First-principles data

| Compound | Space group | System | expt. | Method | Atomic volume [Å^3/atom] |
|---|---|---|---|---|---|
| FexRh1−xGa3 (x = 0.25) | P42/mnm, tetragonal | random substitutional alloy | - | r2SCAN | 17 |
| InP1−xSbx (x = 0.244) | F-43m, cubic | random substitutional alloy | - | r²SCAN+rVV10 | 27 |
| BN | P63/mmc | - | volume = 9.04 Å³/atom (diffraction) | r²SCAN+rVV10 | 9 |
| rhombohedral LaFeO3 | R-3c | - | LaFeO3 (Pnma): volume = 12.14 Å³/atom (275 K, diffraction) | r²SCAN+U | 12 |
| In2Sn2S5 | C2/m, monoclinic | - | - | r²SCAN+rVV10 | 25 |
| rocksalt LaSe | - | - | volume = 27.60 Å³/atom (diffraction) | r²SCAN+rVV10 | 28 |
| AgMgBr4 | P-1, triclinic | - | - | r²SCAN+rVV10 | 27 |
| Zn0.5Fe0.5Cr2O4 | Fd-3m | random alloy | - | r²SCAN+U | 10 |